GGA-PBEsol predicts that Ni4SiHf3 (Pm, No. 6) has a formation energy of -0.52 eV/atom.
SevenNet-l3i5 (machine-learned potential) gives Sn2TiSiO8 (I-4m2) a volume of 11.7 Å³/atom.
As measured, SiO2 (P42/mnm) at ambient pressure has a volume of 7.75 Å³/atom (diffraction). GGA-PBEsol gives stishovite (SiO2) (P42/mnm, No. 136) (at 4 GPa) a volume of 7.8 Å³/atom.
mBJ gives Pb2TiHfO6 (P4/mmm, No. 123) a calculated smallest direct gap of 2.389 eV.
CHGNet 0.3.0 (machine-learned potential) gives PdNi (P-6m2, No. 187) (+0.75% biaxial strain in the (10-10) plane) a volume of 13.5 Å³/atom.
GGA-PBE predicts that ordered Zr0.75Ti0.25N (Pmmm, No. 47) has a lattice constant a of 3.198 Å, a lattice constant b of 4.529 Å, a lattice constant c of 6.394 Å, a density of 6.770 g/cm³, a mean distance to the nearest neighbour of 2.236 Å and a shortest distance from Zr to its first shell of neighbours of 2.238 Å.
LDA gives Zn8Se7Te (R3m) an electron effective mass of 0.09 m_e.
r2SCAN+D3(BJ) predicts that Al2SeS (P-6m2) (at 4 GPa) has a calculated band gap of 1.28 eV.
GLLB-SC predicts that Pb5CdTe6 (C2/m) has an electron effective mass of 0.19 m_e.
GGA-PBE predicts that YLaCl6 (P-6) (+3% biaxial strain in the (0001) plane) has a volume of 26.5 Å³/atom.
GGA-PBEsol predicts that Pt2NCl (P-4m2, No. 115) has a formation energy of 0.29 eV/atom.
GGA-PBE predicts that Co3Ag3Sn2 (Pmm2, No. 25) has a lattice constant a of 4.477 Å, a lattice constant b of 5.759 Å, a lattice constant c of 5.105 Å, a density of 9.308 g/cm³, a mean distance to the nearest neighbour of 2.654 Å and a shortest distance from Sn to its first shell of neighbours of 2.677 Å.
WC predicts that CrAl2N3 (Pmmn) (remark: not the ground state) has a largest spin moment on one atom of 2.154 μB.
r²SCAN gives LiSbCr2O6 (Cmm2, No. 35) a largest spin moment on one atom of 2.110 μB.
HSEsol gives a 2D form of GaSe (+1.6% uniaxial strain along a shortest lattice vector, other dimensions held) a calculated band gap of 2.81 eV.
When InP (F-43m) is measured, the highest zone-centre phonon is 302 cm⁻¹ (zinc blende, confocal micro-Raman). PBE+D3(BJ) gives zinc-blende InP (remark: without LO-TO splitting) a highest zone-center phonon of 296 cm-1.
GGA-PBEsol predicts that NbMo3 (P2/m, No. 10) has a lowest optical phonon at the zone centre (negative if imaginary) of 180.3 cm⁻¹.
As measured, Cs2LiInCl6 (R-3m) has a volume of 28.02 Å³/atom (diffraction). GGA-PBEsol predicts that Cs2LiInCl6 (P4/mmm) has a volume of 27.9 Å³/atom.
GGA-PBEsol predicts that B-V2O5 has a mean distance from the V site to its 6 nearest neighbours of 1.901 Å.
PET-OMat-S (machine-learned potential) gives ScTiN2 (Pmmn, No. 59) a volume of 10.5 Å³/atom.
When GeSe (Pnma) is measured, the smallest direct gap is 1.15 eV (single crystal, room-temperature absorption). HSE gives rock-salt GeSe (Fm-3m, No. 225) a calculated smallest direct gap of 0.159 eV.
GGA-PBEsol predicts that Ta3VS10 (Pm, No. 6) has a hole mass (harmonic mean over directions) of 1.531 m_e.
LDA gives YAlN2 (P3m1, No. 156) a volume of 13.8 Å³/atom.
PET-MAD-S 1.6 (machine-learned potential) gives La2PbHfO6 (R-3, No. 148) (+3% biaxial strain in the (0001) plane) an energy relative to the unstrained cell of 23.49 meV/atom and a mean in-plane stress, positive in tension of 7.577 GPa.
HSE06@PBE gives ordered GeS0.25Se0.75 (P21, No. 4) (-2.4% uniaxial strain along [010]) a calculated smallest direct gap of 1.446 eV.
HSE predicts that MgCdSc4O8 (F-43m) has a calculated smallest direct gap of 5.335 eV.
GGA-PBE gives Tb3Mn8In4 (P63mc, No. 186) a formation energy of -0.01 eV/atom.
SevenNet-0 (machine-learned potential) predicts that PdCuSn2 (P-3m1) has a shear modulus (Hill average) of 15.19 GPa, a Young's modulus (Hill average) of 43.15 GPa, an elastic constant C11 of 100.3 GPa, an elastic constant C12 of 89.70 GPa, an elastic constant C13 of 73.97 GPa and an elastic constant C33 of 138.4 GPa.
GGA-PBEsol predicts that YGa2N3 (Immm, No. 71) has a shear modulus (Hill average) of 79.72 GPa, a Young's modulus (Hill average) of 209.8 GPa, a Poisson's ratio (Hill average) of 0.316, a longitudinal speed of sound in a polycrystal of 6.655 km/s and a transverse speed of sound in a polycrystal of 3.454 km/s.
GGA-PBEsol gives In4AlP2Sb3 (R3m, No. 160) a lattice constant a of 4.368 Å, a lattice constant c of 53.91 Å, a density of 5.109 g/cm³, a mean distance to the nearest neighbour of 2.648 Å, a shortest distance from In to its first shell of neighbours of 2.534 Å and a longest distance from In to its first shell of neighbours of 2.798 Å.
r²SCAN gives ordered Ge0.75Si0.25 (P-6m2, No. 187) (-2% uniaxial strain along [0001]) a mean transverse strain of 0.249 %.
optB88-vdW predicts that TaTe4 (P4/mcc, No. 124) has a shear modulus (Hill average) of 23.03 GPa, a Young's modulus (Hill average) of 57.07 GPa, an elastic constant C11 of 73.18 GPa, an elastic constant C12 of 18.14 GPa, an elastic constant C13 of 13.35 GPa and an elastic constant C33 of 93.06 GPa.